According to DFT-r2SCAN, Au4Cs5Br (Immm) has a volume of 48.3 A^3/atom.
At the DFT-r2SCAN level, Tl2Cd2(SO4)3 (P212121) shows a volume of 14.7 A^3/atom. As measured, it has a volume of 14.63 Å³/atom (85 K, diffraction).
At the r²SCAN+U+rVV10 level, SnMn5Br12 (C2/m) shows a volume of 28.0 A^3/atom.
According to DFT-r2SCAN, BaNi2Zn9 (I41/amd) has a volume of 15.8 A^3/atom.
At the DFT-r2SCAN level, CsH2BrF8 (C2/m) shows a volume of 16.8 A^3/atom.
At the r²SCAN+rVV10 level, Pd(NH3)4Cl2·4NH3 (P2_1/c) shows a volume of 9.2 A^3/atom. As measured, it has a volume of 9.56 Å³/atom (123 K, diffraction).
According to DFT-r2SCAN, ordered Ba0.5Ca0.5Pt4B (P6/mmm) has a volume of 16.7 A^3/atom.
At the DFT-r2SCAN level, ZnRbFr2F6 (Fm-3m) shows a volume of 19.8 A^3/atom.
At the DFT-r2SCAN level, Ba4NaF10 (C2/m) shows a volume of 18.5 A^3/atom.
According to r²SCAN+rVV10, C24H30N6O6S2 (P-1) has a volume of 9.3 A^3/atom.
At the r²SCAN+U level, BaVWO6 (C2) shows a volume of 14.7 A^3/atom.
According to DFT-r2SCAN, TaCoNiZn (F-43m) has a volume of 12.9 A^3/atom.
At the r²SCAN+rVV10 level, AcLa3Rb4Te8 (R-3m) shows a volume of 41.1 A^3/atom.
At the DFT-r2SCAN level, Al6ScY2 (P6/mmm) shows a volume of 20.1 A^3/atom.
At the DFT-r2SCAN level, SnZn5Zr6 (Immm) shows a volume of 19.0 A^3/atom.
According to DFT-r2SCAN, RuNi3Y4 (P4/mmm) has a volume of 19.2 A^3/atom.
At the r²SCAN+rVV10 level, NpAc2Cs3S6 (C2/m) shows a volume of 33.2 A^3/atom.
At the r²SCAN+rVV10 level, ZnRb2GeCl6 (R-3) shows a volume of 25.8 A^3/atom.
According to DFT-r2SCAN, AlPtMg2Ba (P4/mmm) has a volume of 25.6 A^3/atom.
According to DFT-r2SCAN, WEuRaKO6 (F-43m) has a volume of 15.2 A^3/atom.
According to DFT-r2SCAN, Pd3CoAs2 (Ibam) has a volume of 15.1 A^3/atom.
According to DFT-r2SCAN, GaSr3N3 (R3m) has a volume of 19.9 A^3/atom. Experiment gives GaSr3N3 (P63/m) a volume of 19.25 Å³/atom (235 K, diffraction).
According to DFT-r2SCAN, Pt3LaBa4O12 (C2/m) has a volume of 15.7 A^3/atom.
At the DFT-r2SCAN level, Ga5Co3 (P-4n2) shows a volume of 13.3 A^3/atom.